Calculated properties

At the r²SCAN level, MoPd8 (I4/mmm) (+0.75% biaxial strain in the (001) plane) (remark: doubtful: the average over energy may be far from the value at the Fermi level itself, and can even change the other way) shows a density of states N(E) averaged over approximately E_F ± 0.2 eV of 0.808 states/eV per atom. At the PBEsol+DMFT level, RuN3O3Cl (P6_3mc) shows a calculated VBM–CBM gap of 1.7 eV. At the BEEF-vdW level, TaMnSe5 (P2_1/m) (AFM, alternating (010) planes) shows a calculated VBM–CBM gap of 0.0 eV. At the PET-OMat-S (machine-learned potential) level, Mn4Al3 (I4/mmm) shows a B_0 of 157 GPa. According to GGA-PBEsol, NiRu7 (P-6m2) (-1.5% (10-10) biaxial strain) has a reflectance at 589 nm of 69.98 %, a 589 nm refractive index of 4.919, a k at 589 nm of 5.523, a 193 nm refractive index of 0.781 and a k at 193 nm of 2.707. According to MACE-MPA-0 (machine-learned potential), Ge5Si4C (Imm2) has an E_form of 0.2 eV atom⁻¹. According to GGA-PBEsol, Ca3Mg2Au2P4 (P-3m1) has an elastic stiffness coefficient c44 of 37.54 GPa, a Poisson's ratio from the Hill-averaged bulk and shear moduli of 0.254, a longitudinal wave velocity of the polycrystalline aggregate of 5.039 km/s, a transverse sound velocity v_t of the polycrystalline aggregate of 2.896 km/s and an elastic Debye temperature θ_D of 348.8 K. At the r²SCAN0 level, La2FeAlO6 (C2/m) (+3% (001) biaxial strain) shows a calculated VBM–CBM gap of 4.8 eV. According to r²SCAN, Ag2SbScSe4 (Ama2) has a volume per atom of 29 Å3/atom. According to HSE, CoSnAl2 (Cmcm) has a volume per atom of 16 Å3/atom. At the HISS level, Ni7Ge (P-6m2) (+3.6% (0001) biaxial strain) shows a volume per atom of 13 Å3/atom. According to r²SCAN, PtCu2Al (P4/mmm) has an E_form of -0.5 eV atom⁻¹. According to GGA-PBEsol, Mn4PdPt (Amm2) (constrained to the Mn4PdNi lattice) has a magnetic moment per atom of 0.0 Bohr magnetons per atom. At the AM05 level, BaSrAgBi (F-43m) (+2% (111) biaxial strain) shows a volume per atom of 35 Å3/atom. At the GGA-PBEsol level, Na3Sr3Sb2Bi (P-62m) shows an elastic stiffness coefficient c33 of 64.78 GPa, an elastic stiffness coefficient c44 of 25.31 GPa, a Poisson's ratio from the Hill-averaged bulk and shear moduli of 0.205, a longitudinal wave velocity of the polycrystalline aggregate of 3.617 km/s, a transverse sound velocity v_t of the polycrystalline aggregate of 2.204 km/s and an elastic Debye temperature θ_D of 229.3 K. According to r²SCAN, ordered Mg0.5Zn0.5PbTe2 (R3m) has a calculated min. direct gap of 0.803 eV. According to r²SCAN, BiTe (F-43m) has an E_form of 0.2 eV atom⁻¹. Experimentally, BiTe (P-3m1) has a formation enthalpy of -34 kJ/mol (298 K, EMF of concentration cells). At the r²SCAN+rVV10 level, C5H4N2O3Se2 (P-1) (at 6 gigapascals) shows a volume per atom of 10 Å3/atom. According to GGA-PBEsol, LaScAl2O6 (P-3m1) (+0.5% uniaxial strain parallel to [11-20]) has a calculated min. direct gap of 3.900 eV. At the r²SCAN level, La6As2SbBi3 (C2/m) (+2% (010) biaxial strain) shows a density of states N(E) averaged over approximately E_F ± 0.4 eV of 0.141 states/eV per atom, an elastic strain energy of 8.765 meV/atom and a mean in-plane stress (negative in compression) of 2.029 GPa. At the r²SCAN level, FeSbSe (P2_1/c) (+2.4% (001) biaxial strain) shows a calculated min. direct gap of 0.747 eV. According to HSE06+BSE, zinc silicate phase II (at 7.5 gigapascals) has a RI at 589 nm (incl. excitons) of 1.847. Experiment gives Zn2SiO4 (willemite) at ambient pressure a refractive index of 1.691 (natural mineral). At the r²SCAN+D3(BJ) level, C2H2N6O4 (P2_1/c) (at 4 gigapascals) shows a volume per atom of 9 Å3/atom. As measured, C2H2N6O4 (P21/c) at ambient pressure has a volume of 11.47 Å³/atom (293 K, diffraction). According to r²SCAN+D3(BJ), C6H2F4O2 (P2_1/c) (+3% (010) biaxial strain) has a crystallographic density D_x of 2.035 g/cm^3, an average nearest-neighbor distance of 1.239 Å and an out-of-plane strain normal to (010) of -3.673 %.